Computed values

With SevenNet-0 (machine-learned potential), we obtain for MgAg2Zn6 (C2/m) (remark: without LO-TO splitting) a highest zone-center phonon of 219 cm-1. With SevenNet-0 (machine-learned potential), we obtain for YPO4 (I41/amd) (remark: without LO-TO splitting) a highest zone-center phonon of 808 cm-1. Experiment gives it a highest zone-centre phonon of 1058 cm⁻¹ (Raman). With r2SCAN+D3(BJ), we obtain for 1T-PtSe2 (+2.25% biaxial strain in (0001), no Poisson relaxation) (remark: without LO-TO splitting) a highest zone-center phonon of 223 cm-1. With MACE-MPA-0 (machine-learned potential), we obtain for Nb6C (P-31m) (remark: without LO-TO splitting) a highest zone-center phonon of 563 cm-1.